Calculated properties

orthorhombic Sn₃Au₁₂Sb [Fmm2, #42] was studied in DFT-r2SCAN (remark: doubtful: it includes the strain energy of another functional's geometry), where its formation energy from the elements equals 0.02 eV/atom. In experiments on unstrained C4Cl4S3 (P-1), the volume is 21.18 Å³/atom (180 K, diffraction). C4Cl4S3 [P-1] (-0.75% biaxial strain in the (001) plane) was studied in HSE06+D3, where its mean atomic volume equals 22.4 Å3/atom.